First-principles data

[DFT-LDA] Pb3CGe2 (P3m1, No. 156): wavenumber of the lowest-lying optical phonon at the Brillouin zone centre (negative if imaginary) = 31.08 1/cm
[optB88-vdW] TaSnC2 (P63mc), at 5 GPa: electronic density of states near the Fermi level (within about 0.2 eV) = 0.300 states/eV per atom
[DFT (PBEsol)] Y2Sc2GaN5 (R3m, No. 160): formation enthalpy = -1.6 eV per atom
[DFT (PBEsol)] ordered Cs0.5K0.5AsF6 (P-1, No. 2): formation enthalpy = -2.5 eV per atom
[PBE+U] EuCdZn10 (I41/amd, No. 141): magnetization M = 0.0 μB/atom
[LAK] Hf2TiCN2 (Imm2, No. 44): electronic density of states near the Fermi level (within about 0.2 eV) = 0.301 states/eV per atom
[DFT (PBEsol)] ordered Ga0.5Al0.5N (P3m1, No. 156), uniaxial [0001] strain of +3%, laterally clamped: strain energy = 11.23 meV atom⁻¹, longitudinal stress in uniaxial tension (+) or compression (−) = 11.04 GPa
[PET-OMAD-S (machine-learned potential)] TlLi3H8N4 (I-4, No. 82): formation enthalpy = -0.4 eV per atom
[HSE06 hybrid DFT] VSnS4 (P2/m, No. 10) (remark: not the ground state): magnetization M = 0.0 μB/atom
[DFT (PBEsol)] alpha-gallium sesquioxide (R-3c, No. 167), uniaxial [1-100] strain of -0.75%: volume per atom = 10 Å³ per atom; vs experiment: unstrained Ga2O3 (C2/m): volume = 10.44 Å³/atom (273 K, diffraction)
[r2SCAN+rVV10] Zr2Ti2VN5 (R-3m, No. 166), ε_biax = +1.6% in the (0001) plane, all other strains zero: electronic density of states near the Fermi level (within about 0.2 eV) = 0.488 states/eV per atom
[DFT (PBEsol)] AlBN2 (P3m1, No. 156), ε_biax = -3% in the (0001) plane, all other strains zero: ⟨dNN⟩ = 1.636 Å, distance from nitrogen to the closest atom in its first coordination shell = 1.509 Å, longest N–neighbour distance in the first coordination sphere = 1.876 Å